According to PBEsol, BaH2 (No. 225) has a Hill-averaged Poisson ratio of 0.257, a longitudinal sound speed in the polycrystalline material of 3.790 km s⁻¹, a transverse sound velocity v_t of the polycrystalline aggregate of 2.167 km s⁻¹ and a Debye characteristic temperature from elastic data of 262.4 K.
At the PBEsol level, ullmannite-type PdSSb shows a Hill-averaged Poisson ratio of 0.338, a longitudinal sound speed in the polycrystalline material of 4.621 km s⁻¹, a transverse sound velocity v_t of the polycrystalline aggregate of 2.288 km s⁻¹ and a Debye characteristic temperature from elastic data of 284.1 K.
According to PBEsol, GaP has a Hill-averaged Poisson ratio of 0.241, a Vickers hardness H_V from an empirical formula of 8.084 GPa, a longitudinal sound speed in the polycrystalline material of 6.136 km s⁻¹, a transverse sound velocity v_t of the polycrystalline aggregate of 3.585 km s⁻¹ and a Debye characteristic temperature from elastic data of 435.6 K. Experimentally, it has a Poisson's ratio of 0.31 (single crystal), a Vickers hardness of 940 kgf/mm² (sphalerite, 50 g load, square pyramid), a longitudinal speed of sound of 6.32 km/s (298 K), a transverse speed of sound of 3.75 km/s and a Debye temperature of 444 K (from the low-temperature elastic constants, on a single crystal).
At the PBEsol level, HfPtSi (F-43m) (+2.4% biaxial strain in the (001) plane) shows a Hill-averaged Poisson ratio of 0.313, a longitudinal sound speed in the polycrystalline material of 4.572 km s⁻¹, a transverse sound velocity v_t of the polycrystalline aggregate of 2.384 km s⁻¹ and a Debye characteristic temperature from elastic data of 298.9 K.